[HSE06] In3GaAs4 (P-4m2): calculated widest gap in the density of states around E_F = 0.463 eV, calculated energy separation between the highest filled and lowest empty states = 0.463 eV [measured: In3GaAs4 (alloy, F-43m): band gap 0.57 eV (13 K, photoluminescence)]
[PBEsol] Ga1 Rh2 V1 (I4/mmm), (100) slab, 7.8-Å-thick slab: magnetization M = 0.1 Bohr magnetons per atom
[HSE06] Na3 O3 S1 V1 (R3c): calculated widest gap in the density of states around E_F = 4.339 eV, calculated energy separation between the highest filled and lowest empty states = 4.339 eV
[r²SCAN+D3(BJ)-ATM] Ca3 O5 Si1 (P6_3mc), neutral V_Si defect, supercell of 36 atoms: cell spin magnetic moment = 4 Bohr magnetons, largest local spin magnetic moment μ_spin = 0.751 Bohr magnetons